DFT results

1. TiMnCo4 (F-43m), +3% biaxial strain in the (001) plane: DFT (LDA) density of states within about 0.2 eV of the Fermi level 1.270 states/eV per atom, spin polarisation near the Fermi level -32.85 %, largest spin moment on one atom 3.079 μB, magnetocrystalline anisotropy (positive for an easy axis) 0.014 meV/atom, magnetocrystalline anisotropy per volume (positive for an easy axis) 0.193 MJ/m³, orbital moment of the most magnetic element 0.036 μB
2. Hf5Se4 (I4/m), on the lattice of Hf5Te4: r²SCAN+SOC density of states within about 0.2 eV of the Fermi level 0.635 states/eV per atom
3. BiVO3 (R3c): vdW-DF-C09 density of states within about 0.2 eV of the Fermi level 0.654 states/eV per atom, spin polarisation near the Fermi level 99.99 %, largest spin moment on one atom 1.797 μB
4. CsCl-type CoTi: DFT-r2SCAN density of states within about 0.2 eV of the Fermi level 0.605 states/eV per atom, mean Fermi velocity 4.168 10⁵ m/s, spin polarisation near the Fermi level 64.72 %, shear modulus (Hill average) 87.45 GPa, Young's modulus (Hill average) 222.0 GPa, elastic constant C11 272.6 GPa; vs observed: shear modulus 54 GPa, Young's modulus 143 GPa, C11 203 GPa (rectangular parallelepiped resonance)
5. HfSTe (R-3m): optB88-vdW density of states within about 0.2 eV of the Fermi level 0.208 states/eV per atom
6. SnBiTe3 (P21/m): optB88-vdW density of states within about 0.2 eV of the Fermi level 0.463 states/eV per atom
7. 211 MAX phase AlTi$_2$C: DFT-PBEsol density of states within about 0.2 eV of the Fermi level 0.335 states/eV per atom
8. Nb$_2$CSe$_2$ (R$\bar{3}$m, no. 166), initial space group R$\bar{3}$m: DFT-r2SCAN density of states within about 0.2 eV of the Fermi level 0.217 states/eV per atom